Computed values

Experiment gives Na2CuF4 (P21/c) a bulk modulus of 46.1 GPa (neutron powder diffraction to 5 GPa). With r²SCAN+U, we obtain for Na₂CuF₄ (#14) a bulk modulus B_0 of 56 GPa. With PBEsol, we obtain for Sc₄Bi₃Se (#65) a bulk modulus B_0 of 69 GPa.